Computed values

[DFT-LDA] C₁₀H₂₄Cu₂N₄O₈ [P1̄, #2], pressure: 2 GPa (remark: not the ground state; doubtful): average volume per atom = 7.1 Å³/atom; vs observed: C10H24Cu2N4O8 (P-1) at ambient pressure: volume 8.57 Å³/atom (123 K, diffraction)
[HSE06 hybrid DFT] CaB2Se4 [Cccm], on the lattice of CaB2S4: computed band gap E_g = 1.95 eV
[PET-OMat-S (machine-learned potential)] Ag₂CoSc₃ [P4/mmm, #123]: average volume per atom = 18.6 Å³/atom
[AM05] In₂N₆Sc₃Y [Amm2, #38], -3.6% equibiaxial strain in (001) (remark: doubtful): CBM effective mass = 0.31 mₑ
[DFT (PBEsol)] Ir₄LiMgSn₄ [Pmm2, #25], +0.75% equibiaxial strain in (001): computed band gap E_g = 0.00 eV
[r2SCAN meta-GGA] CsTe₅UZr [Pmma, #51]: average volume per atom = 36.5 Å³/atom; vs observed: volume 34.21 Å³/atom (153 K, diffraction)
[DFT-LDA] F₇PPb [P1̄, #2] (remark: doubtful: it includes the strain energy of another functional's geometry): ΔH_f = -2.72 eV atom⁻¹
[SG4] Li7Nb12N24 [P-1]: density of states within about 0.4 eV of the Fermi energy = 0.170 states/eV per atom
[rev-vdW-DF2] Bi₂Na₂O₂SSe [P4mm, #99]: computed band gap E_g = 0.88 eV
[vdW-DF2] C₅HfTi₃W [R3m, #160]: density of states within about 0.2 eV of the Fermi energy = 0.264 states/eV per atom
[PBEsol+DMFT] Ru3Pt2Ag [Cm]: largest persistent d-electron local moment in the paramagnet = 0.253 μ_B, maximum instantaneous local moment of a d shell = 1.613 μ_B, mass enhancement m*/m = 1.204
[SOGGA] Au₄Cd₃Sc₂ [P3̄m1, #164]: density of states within about 0.2 eV of the Fermi energy = 0.496 states/eV per atom
[MS0] Sn6GeSi3 [R3m], +3% biaxial strain in the (0001) plane: computed band gap E_g = 0.00 eV
[r2SCAN meta-GGA] GeSi₂ [P6₃/mmc, #194]: average volume per atom = 16.1 Å³/atom
[HSE06 hybrid DFT] CaLaY2Te4 [Imma], Imma order with 46% unlike pairs: computed band gap E_g = 0.00 eV
[DFT (PBEsol)] CdSnZn2O4 [P2/m]: computed band gap E_g = 0.00 eV
[r2SCAN meta-GGA] Co₇Ir₂Ni [P3m1, #156], pressure: 10 GPa: computed band gap E_g = 0.00 eV
[PET-OMAD-S (machine-learned potential)] MgPb₃S₄ [R3̄m, #166] (remark: without LO-TO splitting): highest Γ-point phonon frequency = 278 cm-1
[r2SCAN meta-GGA] Al₂GaP₃ [P3m1, #156], uniaxial strain ε = +0.8% along [0001]: ΔE vs. the undeformed cell = 0.635 meV per atom, uniaxial stress σ (positive in tension) = 1.297 GPa
[r2SCAN meta-GGA] Ag₂F₈RhSr [I4̄m2, #119], pressure: 8 GPa: lattice constant a = 5.357 angstrom, unit cell dimension c = 10.57 angstrom, density = 6.111 g/cm3, distance from strontium to the closest atom in its first coordination shell = 2.407 angstrom, distance from Sr to its farthest first-shell neighbor = 2.407 angstrom, dilatation ΔV/V = -7.107 %
[SCAN+rVV10] Cr2B3 [Cmcm] (remark: doubtful: it includes the strain energy of another functional's geometry): ΔH_f = -0.29 eV atom⁻¹
[r2SCAN meta-GGA] AuBa₄Cu₂ [P1, #1], ordered P1 structure: density of states within about 0.4 eV of the Fermi energy = 0.779 states/eV per atom, energy relative to the C2/m ordering = -3.570 meV per atom
[DFT (PBEsol)] Ti4Mn3Ru [Pmmm], -1.6% biaxial strain in the (001) plane: lattice constant a = 2.926 angstrom, unit-cell edge length b = 4.150 angstrom, unit cell dimension c = 8.505 angstrom, density = 7.354 g/cm3, average distance from each atom to its closest neighbor = 2.537 angstrom, distance from ruthenium to the closest atom in its first coordination shell = 2.539 angstrom
[r2SCAN meta-GGA] Ga₃Nb₂Ti [Cmmm, #65]: K_0 = 149 GPa
[r2SCAN meta-GGA] H4Hg2N2BrCl [Pmm2], +2.4% biaxial strain in the (001) plane, other dimensions held: CBM effective mass = 0.49 mₑ
[SevenNet-l3i5 (machine-learned potential)] OSSb [I4/mmm, #139]: average volume per atom = 18.1 Å³/atom
[PET-OMat-S (machine-learned potential)] CoNi₂PtRu₂ [P4mm, #99]: average volume per atom = 12.6 Å³/atom
[r2SCAN meta-GGA] GeHgSr₂ [Pm3̄m, #221]: ΔH_f = -0.59 eV atom⁻¹
[BEEF-vdW] MnNi₅ [Cmmm, #65]: computed band gap E_g = 0.00 eV
[MACE-MPA-0 (machine-learned potential)] AgLaSe₂ [R3̄m, #166] (remark: without LO-TO splitting): highest Γ-point phonon frequency = 146 cm-1
[DFT (PBEsol)] Co₇Mo₃NbW₂ [R3m, #160], -3.6% equibiaxial strain in (0001): density of states within about 0.4 eV of the Fermi energy = 1.189 states/eV per atom, largest local magnetic moment (spin contribution) = 0.000 μ_B, ΔE vs. the undeformed cell = 65.24 meV per atom, average of the two in-plane principal stresses (tension taken as positive) = -23.44 GPa
[DFT (PBEsol)] Na6H4ClF [C2/m]: elastic Debye temperature θ_D = 415.2 K